r²SCAN gives Lu2GaAlO6 [No. 146] a formation energy of -3.13 eV/atom.
MACE-MPA-0+D3(BJ) (machine-learned potential) predicts that InGaS2 [R3m] has a lowest optical phonon at the zone centre (negative if imaginary) of 65.59 cm⁻¹.
GFN1-xTB (tight binding) gives ordered Si0.5Ge0.5 [No. 156] (+3.6% biaxial strain parallel to (0001)) a lowest optical phonon at the zone centre (negative if imaginary) of 57.90 cm⁻¹.
GGA-PBEsol predicts that HfTaN2 [No. 12] has a formation energy of -1.35 eV/atom.
r²SCAN gives perovskite barium zirconium trisulfide [No. 62] a volume of 24.8 Å³/atom.
When unstrained AlSb (F-43m) is measured, the hole mass is 0.4 m_e. optB88-vdW gives wurtzite aluminium antimonide ((0001) in-plane biaxial strain of +2.25%, no out-of-plane cell relaxation) a hole mass (harmonic mean over directions) of 0.182 m_e, an energy relative to the unstrained cell of 11.17 meV/atom and a mean in-plane stress, positive in tension of 2.510 GPa.
LDA predicts that Pd3Ni5Si8 [No. 8] has a volume of 12.6 Å³/atom.
r²SCAN gives NaLi2F3 [No. 10] a mean electron effective mass of 0.72 m_e.
mBJ gives GeC3O8 [No. 5] a computed smallest direct gap of 6.757 eV.
PET-OMat-S+D3(BJ) (machine-learned potential) predicts that SbB5N6 [No. 38] has a volume of 10.3 Å³/atom.
In experiments on unstrained GaN (zincblende, F-43m), the density is 6.095 g/cm³. GGA-PBEsol gives zinc-blende gallium mononitride (-1.2% biaxial strain parallel to (001)) a density of 6.188 g/cm³, a mean distance to the nearest neighbour of 1.940 Å, a shortest distance from Ga to its first shell of neighbours of 1.940 Å, a longest distance from Ga to its first shell of neighbours of 1.940 Å and a strain normal to the (001) plane of 1.278 %.
optB88-vdW predicts that In2AlAsSb2 [No. 119] has a formation energy of -0.19 eV/atom.
r²SCAN gives Ga3AlP4 [P3m1] (on the lattice of Ga3AlAs4) a mean electron effective mass of 0.13 m_e.
Measurements on PbS (Fm-3m) find a volume of 26.06 Å³/atom (250 K, diffraction). rSCAN gives galena (lead sulphide) [No. 225] a volume of 26.4 Å³/atom.
LDA (VWN) predicts that Ta2WC3 [No. 164] has a computed band gap of 0.00 eV.
LDA gives LaIrSi3 [I4mm] (-3% biaxial strain in the (001) plane, other dimensions held) a density of states within about 0.2 eV of the Fermi level of 0.307 states/eV per atom, an energy relative to the unstrained cell of 33.16 meV/atom and a mean in-plane stress, positive in tension of -10.67 GPa.
GGA-PBEsol gives ScGaO3 [C2/m] a formation energy of -2.78 eV/atom.
MACE-MPA-0 (machine-learned potential) predicts that ScIn2AlO6 [Cm] (-0.5% uniaxial strain along [100]) has an energy relative to the unstrained cell of 0.117 meV/atom and a uniaxial stress, positive in tension of -0.580 GPa.
PBE0@PBE gives In2GaAlN4 [No. 82] ((001) in-plane biaxial strain of +3%, no out-of-plane cell relaxation) a computed band gap of 2.23 eV.
In experiments on GaP0.25As0.75 (alloy, F-43m), the electron mass is 0.15 m_e (5.7e+18 carriers per cm³, 300 K, n-type, reflectivity and Faraday rotation). GGA-PBE predicts that ordered GaP0.25As0.75 [No. 121] has a mean electron effective mass of 0.03 m_e.
GGA-PBEsol gives ScLuAl2O6 [R3] a mean electron effective mass of 3.11 m_e.
PBE0@PBE predicts that Mg2ZnO3 [No. 164] ((0001) in-plane biaxial strain of +2%, no out-of-plane cell relaxation) has a computed smallest direct gap of 4.776 eV.
vdW-DF gives RbAu4Tl6 [No. 187] a computed band gap of 0.00 eV.
CHGNet 0.3.0 (machine-learned potential) predicts that V3RuCo2Si3 [Imm2] (-1.2% biaxial strain in the (001) plane) has an energy relative to the unstrained cell of 2.855 meV/atom and a mean in-plane stress, positive in tension of -2.476 GPa.
GGA-PBEsol gives NiAg4 [C2/m] a formation energy of 0.14 eV/atom.
HSE06@PBE predicts that Cd6ZnSeTe6 [No. 8] has a computed smallest direct gap of 1.331 eV.
Measurements on SnP3 (R-3m) find a = 7.367 Å (XRD) and a density of 4.1 g/cm³ (273 K). GGA-PBE gives SnP3 (tin triphosphide) [No. 166] a lattice constant a of 7.460 Å, a lattice constant c of 10.77 Å, a density of 4.061 g/cm³, a mean distance to the nearest neighbour of 2.354 Å, a shortest distance from P to its first shell of neighbours of 2.236 Å and a longest distance from P to its first shell of neighbours of 2.236 Å.
PET-OMAD-S (machine-learned potential) predicts that HfTa3N4 [R-3m] (at 2 GPa) has a volume of 10.6 Å³/atom.
MACE-MPA-0 (machine-learned potential) predicts that MgCdZn2Se4 [No. 156] (remark: without LO-TO splitting) has a highest zone-center phonon frequency of 293 cm-1.
mBJ gives perovskite magnesium metagermanate [No. 62] (uniaxial [001] strain of +3%) a mean electron effective mass of 0.46 m_e.
PET-MAD-S 1.6 (machine-learned potential) predicts that Sc2InAlN4 [No. 160] (+0.5% biaxial strain parallel to (0001)) has an energy relative to the unstrained cell of 0.843 meV/atom and a mean in-plane stress, positive in tension of 2.496 GPa.
PBE+U predicts that Na2Cr6O13 [No. 12] has a net magnetic moment of 0.57 μB/atom.